Simulation summary

Crystal  Space group  System  Functional  Remark  Result  experiment
monoclinic Cd4HgMgSe6  Cm, No. 8  -  DFT-r2SCAN  -  hole mass (harmonic mean over directions) 0.290 m_e  -
WSeTe  -  neutral Se vacancy in a sheet, 36-atom cell  DFT-PBE  -  ionization energy 4.74 eV  -
(11-20)-oriented hexagonal LaSr surface  P-6m2, No. 187  t_film = 11.6 Å  PET-MAD-S 1.6 (machine-learned potential)  -  surface energy 0.55 J/m²  -
orthorhombic Cr2MoSi6  C222, No. 21  neutral v_Mo defect, 36-atom cell, μ_i = μ_i(pure element)  DFT-PBEsol  -  formation energy 3.11 eV  -
monoclinic INaO4  C2/c, No. 15  F_O defect, 1 out of 16  PBEsol+D3(BJ)  -  net spin moment of the cell 1 μB; largest spin moment on one atom 0.155 μB  -
(11-20)-oriented rhombohedral AgF4La surface  R-3m, No. 166  t_film = 8.3 Å  SevenNet-l3i5 (machine-learned potential)  -  surface energy 0.37 J/m²  -
(100)-oriented orthorhombic AlGa2Sb3 surface  Imm2, No. 44  t_film = 6.6 Å  DFT-PBE  -  mean distance to the nearest neighbour 2.687 Å; distance between the film's outermost nuclei 4.931 Å; shortest distance between two atoms 2.674 Å  -
(010)-oriented monoclinic AlAuS3 surface  Cc, No. 9  t_film = 16.9 Å  DFT-PBEsol  -  electron affinity 5.59 eV  -
rhombohedral B2NP  R3m, No. 160  -  HSE06@PBE  -  theoretical smallest direct gap 2.372 eV  -
rock-salt BaO  Fm-3m  (110) surface, 11.7 Å film  HSE06@PBE  -  electron affinity 0.96 eV  BaO (Fm-3m): electron affinity = 0.57 eV (powder, quoted from Tsou and Hensley)
(11-20)-oriented rhombohedral C4NbSi3 surface  R3m, No. 160  t_film = 7.8 Å  DFT-r2SCAN  -  work function 4.32 eV  -
GeBi2Te4  R3m  sheet, 2 layers  r²SCAN+rVV10  doubtful: the gap is so narrow that the bands may be crossed or inverted  theoretical smallest direct gap 0.045 eV  bulk GeBi2Te4 (R-3m): band gap = 0.18 eV
face-centered cubic silver  -  -  DFT-PBE  -  density of states within about 0.2 eV of the Fermi level 0.254 states/eV per atom; mean Fermi velocity 14.69 10⁵ m/s  -
orthorhombic AgIrSi2  Pmn21, No. 31  -  DFT-PBEsol  -  density of states within about 0.4 eV of the Fermi level 0.352 states/eV per atom  -
hexagonal gallium telluride  P63/mmc, No. 194  2D sheet, 2L  DFT (LDA)  -  electron affinity 4.08 eV  -
V2AlO4  I41/amd  neutral Al-on-V antisite, 28-atom cell, from the pure elements  DFT-r2SCAN  doubtful: it includes the strain energy of another functional's geometry  formation energy -0.97 eV  -
hexagonal pentatitanium trisilicide  -  -  rSCAN  -  density of states within about 0.4 eV of the Fermi level 0.626 states/eV per atom  -
(11-20)-oriented trigonal CoNiPd surface  P3m1, No. 156  t_film = 3.9 Å  DFT-PBE  -  work function 4.56 eV  -
rock-salt tantalum carbide  -  -  PET-MAD-S 1.6 (machine-learned potential)  -  bulk modulus 255 GPa  bulk modulus = 330 GPa (298 K, isothermal)
ordered W0.5Mo0.5  -  thin (010)-oriented layer, ~9 Å slab cut parallel to the {110} planes of the cubic parent structure  DFT-PBE  -  density of states within about 0.2 eV of the Fermi level 0.806 states/eV per atom  -
tetragonal ordered Sn0.5Ge0.5O2  I41/a, No. 88  -  DFT-PBE  -  theoretical smallest direct gap 1.310 eV  -
monoclinic Br2ClCsGe  Cm, No. 8  -  BLYP  doubtful: it includes the strain energy of another functional's geometry  formation energy -1.25 eV per atom  -
monoclinic CdMgO8Sn2Zn2  C2/m, No. 12  -  DFT (LDA)  -  volume 11.8 Å³ per atom  -
orthorhombic ordered Hf0.5Zr0.5O2  Cmmm, No. 65  -  CHGNet 0.3.0 (machine-learned potential)  -  volume 13.0 Å³ per atom  -
tetragonal EuFe2As2 (europium iron arsenide)  I4/mmm, No. 139  (101) facet, t_film = 7.4 Å  DFT-PBEsol  -  magnetic moment 1.81 μB per atom  -
orthorhombic AlHfN  Pmn21, No. 31  C_N defect, C doping level: 25%  DFT-r2SCAN  -  density of states within about 0.4 eV of the Fermi level 0.152 states/eV per atom  -
trigonal CGe4Sn  P3m1, No. 156  Sb_Sn defect, 1 out of 4  DFT-r2SCAN  -  lattice constant a 3.920 Å; lattice constant c 9.625 Å; mean distance from the doped site to its 4 nearest neighbours 2.596 Å; change in volume per atom 1.139 %  -
(110)-oriented fcc lanthanum trihydride surface  -  t_film = 9.8 Å  DFT (LDA)  doubtful: it includes the strain energy of another functional's geometry  surface energy 1.00 J/m²  -
2H-tantalum disulfide  -  2D sheet, 1L  PBE+D3(BJ)  -  cleavage energy 0.53 J/m²  -
α-cristobalite-like carbon dioxide  -  -  HSE06@PBE  -  theoretical widest gap near the Fermi level 9.020 eV; theoretical gap between filled and empty levels 9.020 eV  -
Ti2Co3Al3  R3m  -  DFT-r2SCAN  -  magnetic moment 0.64 μB per atom  -
SrZrAg2Ga2  Imm2  -  DFT (LDA)  -  density of states within about 0.2 eV of the Fermi level 0.692 states/eV per atom  -